Calculated properties

HSE06 hybrid DFT gives PbPd5Sb in #123 (remark: doubtful: it includes the strain energy of another functional's geometry) a formation energy from the elements of -0.56 eV/atom. mBEEF gives RuCs2F6 in #225 (remark: doubtful: it includes the strain energy of another functional's geometry) a formation energy from the elements of -2.57 eV/atom. rev-vdW-DF2 gives GaAlZnCoSc4 in #160 (remark: doubtful: it includes the strain energy of another functional's geometry) a formation energy from the elements of -0.47 eV/atom. DFT (PBEsol) gives Al3Ga2P5 in #160 a formation energy from the elements of -0.50 eV/atom. SevenNet-l3i5 (machine-learned potential) gives Mo9TiHf2 in #71 a formation energy from the elements of -0.11 eV/atom. r2SCAN meta-GGA predicts that RuFeCa3S8 in #160 has a formation energy from the elements of -0.98 eV/atom. DFT (PBEsol) gives cubic perovskite ZrBaO3 a formation energy from the elements of -3.38 eV/atom. As measured, it has a formation enthalpy of -1780 kJ/mol (298 K, Barin's thermochemical tables). revTPSS gives SnSi3S8 in C2 (remark: doubtful: it includes the strain energy of another functional's geometry) a formation energy from the elements of -0.59 eV/atom. DFT-LDA predicts that ZnSc2GeO5 in #156 (remark: doubtful: it includes the strain energy of another functional's geometry) has a formation energy from the elements of -2.59 eV/atom. OFR2 predicts that HfMnRhNi in F-43m has a formation energy from the elements of -0.44 eV/atom. r2SCAN+rVV10 gives ReTe2 in #187 a formation energy from the elements of 0.17 eV/atom. DFT-LDA predicts that TaBiSr2O6 in #12 (remark: doubtful: it includes the strain energy of another functional's geometry) has a formation energy from the elements of -2.87 eV/atom. SevenNet-l3i5 (machine-learned potential) predicts that Al2Ru3Mn in #123 (remark: not the ground state) has a formation energy from the elements of -0.52 eV/atom. DFT (PBEsol) gives bridgmanite (MgSiO3) in #62 a formation energy from the elements of -2.79 eV/atom. In the lab, MgSiO3 (Pnma) shows a formation enthalpy of -1445.1 kJ/mol (perovskite, 298.15 K). r2SCAN-L predicts that MoNiMn2O6 in #146 (remark: doubtful: it includes the strain energy of another functional's geometry) has a formation energy from the elements of -1.73 eV/atom. PET-MAD-S 1.6 (machine-learned potential) gives RhIr3CaSr in #166 a formation energy from the elements of -0.41 eV/atom.